Computed values

ordered TlIn<sub>0.5</sub>Ga<sub>0.5</sub>Se<sub>2</sub> [I-42m] was studied in r²SCAN, where its ρ<sub>calc</sub> equals 6.785 g/cm³, its average nearest-neighbor distance ⟨d<sub>NN</sub>⟩ equals 2.692 Å, its average nearest-neighbor distance around In (CN = 4) equals 2.617 Å and its average nearest-neighbor distance around Ga (CN = 4) equals 2.445 Å. the Ta<sub>3</sub>Hf(010) surface [Cmmm] (7.1 Å thick film) was studied in PET-OMAD-S (machine-learned potential), where its surface formation energy equals 2.13 J m-2. the wurtzite InN(11-20) surface (5.4 Å thick film) was studied in GGA-PBE, where its ionization energy equals 5.20 eV. B<sub>2</sub>AsSb [R3m] was studied in DFT-LDA, where its calculated maximum gap around the Fermi energy equals 0.838 eV and its calculated E<sub>gap</sub> (HOMO-LUMO) equals 0.838 eV. A sheet of Sb2Se2Te [R-3m] (2 layers) was studied in revPBE+D3(BJ), where its calculated min. direct gap equals 0.473 eV. A neutral Pt-on-Cu antisite defect (Pt<sub>Cu</sub>) (next to 8 Al and 2 Ru) in Al<sub>8</sub>Cu<sub>2</sub>PtRu [C222] (supercell size: 36 atoms, reference: pure elements) was studied in DFT-LDA (remark: doubtful: it includes the strain energy of another functional's geometry), where its formation energy equals -1.32 eV. Within MACE-MPA-0+D3(BJ) (machine-learned potential), ordered Al<sub>0.75</sub>Ga<sub>0.25</sub>Sb<sub>0.25</sub>As<sub>0.75</sub> [R3m] is found to have a bulk modulus B<sub>0</sub> of 75 GPa. the α-quartz SiO<sub>2</sub>(0001) surface [P3<sub>2</sub>21] (5.5 Å thick film) was studied in HSE06@PBE, where its calculated band gap equals 5.40 eV. Measurements on SiO2 (P3221) find an optical gap of 8.5 eV (the onset of absorption, not the exciton's peak, at 80 K, by optical absorption, on a single crystal). the ordered InAs<sub>0.5</sub>Sb<sub>0.5</sub>(11-20) surface [P3m1] (9.1 Å thick film) was studied in DFT-LDA, where its ionization energy equals 5.12 eV. Within revPBE, HfSnSeS3 [C2/m] (remark: doubtful: it includes the strain energy of another functional's geometry) is found to have a mixing enthalpy with respect to P-3m1 Sn<sub>2</sub>SeS<sub>3</sub> and P-3m1 Hf<sub>2</sub>SeS<sub>3</sub> of 44.35 meV per atom. Within GGA-PBE, the AlIn<sub>2</sub>P<sub>2</sub>As(11-20) surface [P3m1] (4.2 Å thick film) is found to have an ionization energy of 5.52 eV. Within GGA-PBE, a Bi-on-Pt substitution (Bi<sub>Pt</sub>) in PtSnS<sub>4</sub> [P3m1] (1 of 4 replaced) (remark: doubtful: it includes the strain energy of another functional's geometry) is found to have a ΔE<sub>sub</sub> of 1.52 eV. Al2NP [P3m1] was studied in PBE+D3(BJ), where its calculated E<sub>gap</sub> (HOMO-LUMO) equals 0.000 eV. A neutral Ge vacancy (next to 4 Ge) in Ge3C [P-4m2] (32-atom cell, Ge-rich) was studied in MACE-MPA-0 (machine-learned potential) (remark: doubtful: it relaxed to a cell whose proportions differ from the given one's by over 8%), where its formation energy equals -0.79 eV. Within GGA-PBE, zinc-blende Si<sub>0.5</sub>Ge<sub>0.5</sub> [F-43m] is found to have a ρ<sub>calc</sub> of 3.808 g/cm³, an average nearest-neighbor distance ⟨d<sub>NN</sub>⟩ of 2.425 Å, an average nearest-neighbor distance around Si (CN = 4) of 2.425 Å and an average nearest-neighbor distance around Ge (CN = 4) of 2.425 Å. A two-dimensional structure of 3R-MoSe<sub>2</sub> (3-layer) was studied in WC (remark: doubtful), where its electron affinity (EA) equals 3.98 eV. the ordered NbAs<sub>0.5</sub>P<sub>0.5</sub>(010) surface [Imm2] (6.8 Å thick film) was studied in GGA-PBE, where its workfunction equals 4.39 eV. the ZrHf<sub>2</sub>C<sub>3</sub>(010) surface [Immm] (6.9 Å thick film) was studied in GGA-PBEsol, where its D(E) averaged from about 0.2 eV below to about 0.2 eV above E<sub>F</sub> equals 0.176 states/eV per atom. ZnCd5O6 [P31m] was studied in LAK (remark: doubtful: it includes the strain energy of another functional's geometry), where its ΔE<sub>f</sub> equals -1.41 eV atom⁻¹. Nb<sub>2</sub>Li<sub>2</sub>N<sub>3</sub>F<sub>3</sub> [C2] was studied in GGA-PBEsol, where its average nearest-neighbor distance around Li (CN = 3) equals 1.985 Å. A two-dimensional structure of Al<sub>6</sub>Te<sub>2</sub>SSe<sub>3</sub> was studied in GGA-PBEsol (remark: doubtful), where its electron affinity (EA) equals 3.78 eV. the SnHfO<sub>4</sub>(010) surface [Cmmm] (6.8 Å thick film) was studied in DFT-LDA (remark: doubtful: it includes the strain energy of another functional's geometry), where its surface formation energy equals 1.28 J m-2. zinc-blende BP [F-43m] was studied in GGA-PBEsol, where its calculated band gap equals 1.12 eV. Measurements on it find a band gap of 2.0 eV (300 K). Within r²SCAN, the L12 Pt<sub>3</sub>Mn(111) surface [Pm-3m] (15.6 Å thick film) (remark: doubtful: it includes the strain energy of another functional's geometry) is found to have a surface formation energy of 1.78 J m-2. Within GGA-PBE, Sn substituting for In (site 1 of 2) in In2Ga3N5 [R3m] (12.5% Sn) is found to have a calculated maximum gap around the Fermi energy of 0.342 eV and a calculated E<sub>gap</sub> (HOMO-LUMO) of 0.000 eV. When In2Ga3N5 (alloy, P63mc) is measured, the band gap is 2.05 eV (film, optical transmission). Within DFT-LDA, a neutral Si-on-Ge antisite defect (Si<sub>Ge</sub>) in ordered Si<sub>0.5</sub>Ge<sub>0.25</sub>Sn<sub>0.25</sub> [Pmm2] (supercell size: 32 atoms, reference: pure elements) is found to have a formation energy of 0.08 eV. A neutral Al-site vacancy (V<sub>Al</sub>) (site 5 of 5) in ordered W<sub>0.5</sub>Mo<sub>0.5</sub>Al<sub>5</sub> [P312] (supercell size: 36 atoms, reference: pure elements) was studied in GGA-PBEsol (remark: doubtful: it includes the strain energy of another functional's geometry), where its formation energy equals 2.18 eV. WGeSi [I4mm] was studied in PET-OMAD-S (machine-learned potential), where its arithmetic mean of the Voigt and Reuss shear moduli equals 152.8 GPa, its VRH-averaged elastic modulus E equals 365.1 GPa, its stiffness matrix element C11 equals 362.7 GPa, its stiffness matrix element C12 equals 119.4 GPa, its stiffness matrix element C13 equals 96.09 GPa and its stiffness matrix element C33 equals 451.8 GPa. Within GGA-PBE, N substituting for C (next to 3 Mo and 3 Nb) in NbWMoC3 [P3m1] (1 in 12) is found to have a cell parameter a of 2.953 Å, a cell length c of 8.569 Å, an average distance from the impurity site to the 6 nearest atoms of 2.229 Å and a relative variation of the volume per atom of -0.464 %. The (100) surface of AgCu2Sn [Pmn21] (6.7 Å film) was studied in GGA-PBEsol, where its D(E) averaged from about 0.2 eV below to about 0.2 eV above E<sub>F</sub> equals 0.383 states/eV per atom. Within GGA-PBEsol, the AuCo<sub>3</sub>(111) surface [Pm-3m] (8.4 Å thick film) is found to have a workfunction of 5.16 eV. A two-dimensional structure of PtZrS<sub>2</sub>Se<sub>2</sub> [Pm] (1 layer thick) was studied in HSE06@PBE (remark: doubtful), where its ionization energy equals 5.74 eV.